1. enargite Cu3AsS4, N_{S} center (site 2 of 3), 1 in 16: HSE06 calculated widest gap near the Fermi level 1.149 eV, calculated gap between filled and empty levels 0.000 eV; vs expt.: undoped Cu3AsS4 (Pmn21): band gap 1.24 eV
2. Hg3Se2Cl2 (I213): HSE06 calculated widest gap near the Fermi level 2.906 eV, calculated gap between filled and empty levels 2.906 eV; vs expt.: band gap 3.2 eV
3. Ga4B3As7 (Cm): r2SCAN+rVV10 calculated widest gap near the Fermi level 0.476 eV, calculated gap between filled and empty levels 0.476 eV
4. CdKN3O6 (R3): DSH calculated widest gap near the Fermi level 7.018 eV, calculated gap between filled and empty levels 7.018 eV
5. powellite (MoCaO4), Lu_{Mo} center, 12.5% Lu: HISS (remark: doubtful) calculated widest gap near the Fermi level 2.437 eV; vs expt.: undoped MoCaO4 (tetragonal scheelite, I41/a): band gap 3.79 eV (powder, UV-vis diffuse reflectance)
6. ordered Li2S0.5Se0.5 (P4/mmm), P_{S} center, 1 in 4: PBEsol+SOC calculated widest gap near the Fermi level 1.816 eV, calculated gap between filled and empty levels 0.000 eV
7. ordered Mg0.5Zn0.5S (I-42d), Mg_{Zn}^0 center, 32-atom cell: DD-r2SCANH calculated widest gap near the Fermi level 4.876 eV, calculated gap between filled and empty levels 4.876 eV
8. Mg3S2Se (Immm), As substituting for S, 1 in 18: r2SCAN+D3(BJ)-ATM calculated widest gap near the Fermi level 2.030 eV, calculated gap between filled and empty levels 0.000 eV
9. ordered PbS0.625Se0.375 (Pmm2), Se_{i}^0 center, 32-atom cell: GW (G₀W₀@r2SCAN) calculated widest gap near the Fermi level 0.642 eV, calculated gap between filled and empty levels 0.642 eV
10. BiMgRbCl6 (P312), Ar_{i}^0 center, 27-atom cell: r2SCANh calculated widest gap near the Fermi level 4.777 eV, calculated gap between filled and empty levels 4.777 eV
11. perovskite ScYO3, Au_{Sc} center, 1 in 8: HSE06 calculated widest gap near the Fermi level 2.238 eV, calculated gap between filled and empty levels 1.706 eV, net spin moment of the cell 2 μB, largest spin moment on one atom 0.954 μB; vs expt.: ScYO3 (amorphous): band gap 6.0 eV (film)
12. TiSn4S2Se8 (P3m1), neutral S-on-Se antisite (site 4 of 8), 45-atom cell: r2SCAN0 calculated widest gap near the Fermi level 1.645 eV, calculated gap between filled and empty levels 1.645 eV